Calculated properties

B2 LiHg
functional: PBE+D3
volume: 17.7 Å³/atom
experiment: volume = 17.76 Å³/atom (diffraction)

Mo$_{6}$GaAs in Pm-3, no. 200, +2% (001) biaxial strain
functional: DFT-PBE
volume: 15.7 Å³/atom